First-principles data

formula  symmetry  system  method  remark  result  lab value
AgWO3  No. 221  -  PBE  -  computed bandgap energy 0.0 eV  -
SnGe  P3m1  -1.2% biaxial strain in the (0001) plane  PBEsol  -  perpendicular strain ε⊥ along the (0001) normal 0.757 %  -
Mn2Co2N  No. 65  -  PBE  -  maximum first-shell N–neighbour separation r_max 1.965 Å  -
wurtzite CdSe  P63mc  -  r2SCAN  -  conduction-band effective mass 0.10 m0  electron mass 0.13 m_e (mean value)
HfTiN  Cmmm  -1% uniaxial strain along [010]  PBEsol  -  cell parameter a 6.964 Å; length of lattice vector b 7.416 Å; c 3.130 Å; crystallographic density Dx 9.877 g/cm³; average nearest-neighbour interatomic distance 2.116 Å; smallest first-neighbour distance of nitrogen 2.090 Å  -
Ca2ZnN2  No. 139  under biaxial strain of +1.6% in the (001) plane  HSE06@PBE  -  computed bandgap energy 1.9 eV  unstrained Ca2ZnN2 (crystalline Ca2ZnN2, I4/mmm): band gap 1.6 eV (powder)
MgCd4Se2Te3  I-4m2  +0.75% uniaxial strain along [110]  PBEsol  -  volume per atom 31 Å^3/atom  -
BaSr3Si4N8  Cm  -  CHGNet 0.3.0 (machine-learned potential)  -  volume per atom 14 Å^3/atom  -
Ni  Fm-3m  -  rVV10  -  volume per atom 11 Å^3/atom  volume 10.94 Å³/atom (293 K, diffraction)
PbHfS3  Pnma  -0.5% uniaxial strain along [010]  PBE  -  volume per atom 25 Å^3/atom  unstrained PbHfS3 (Pnma): volume 23.40 Å³/atom (diffraction)
WTiGe2Si2  No. 99  -  LDA  doubtful: it includes the strain energy of another functional's geometry  ΔHf -0.3 eV atom⁻¹  -
WNb6  No. 69  under uniaxial strain of +2.4% in the [100] direction, other dimensions fixed  GFN1-xTB (tight binding)  -  E_strained − E_unstrained 6.038 meV atom⁻¹; longitudinal stress in uniaxial tension (+) or compression (−) 3.572 GPa  -
WReS2Se2  R3m  -  optB88-vdW  -  ΔHf -0.5 eV atom⁻¹  -
HfSnGeSiS8  No. 3  -  MACE-MPA-0 (machine-learned potential)  without LO-TO splitting  highest-frequency Γ mode without LO–TO splitting 455 cm^-1  -
Al4SbAs2P  P-42m  -  GW (G0W0@PBE)  -  computed bandgap energy 1.2 eV  -
TiSiO4  No. 216  -  PBE+U  doubtful  hole effective mass (harmonic mean over directions) 1.671 m0  -
TiGeSi4N8  No. 216  -  GLLB-SC  doubtful  hole effective mass (harmonic mean over directions) 1.048 m0  -
ordered Sn0.4Ge0.2Si0.4  No. 160  -  MACE-MPA-0 (machine-learned potential)  without LO-TO splitting  highest-frequency Γ mode without LO–TO splitting 358 cm^-1  -
L12 AuAg3  No. 221  -  PBE  -  Poisson's ratio νH in the Hill approximation 0.365; polycrystalline longitudinal sound velocity 3.520 km/s; transverse elastic wave velocity in the polycrystal 1.624 km/s; elastic Debye temperature θD 208.1 K  -
ordered Sn0.25Si0.75  No. 160  under uniaxial strain of -1.5% in the [0001] direction  CHGNet 0.3.0 (machine-learned potential)  without LO-TO splitting  highest-frequency Γ mode without LO–TO splitting 349 cm^-1  -
Y3AlO6  Cm  -  PBE  -  computed smallest valence-to-conduction band gap at the same k-point 3.861 eV  -
LiPbH3  Pm-3m  on the lattice of LiBaH3  HSE06  -  computed bandgap energy 0.2 eV  -
YCd2Si2  No. 164  -  PBE  -  computed bandgap energy 0.0 eV  -
ordered Sn0.5Si0.5O2  No. 7  under biaxial strain of -1% in the (001) plane  HSE06@PBE  -  computed smallest valence-to-conduction band gap at the same k-point 4.549 eV  -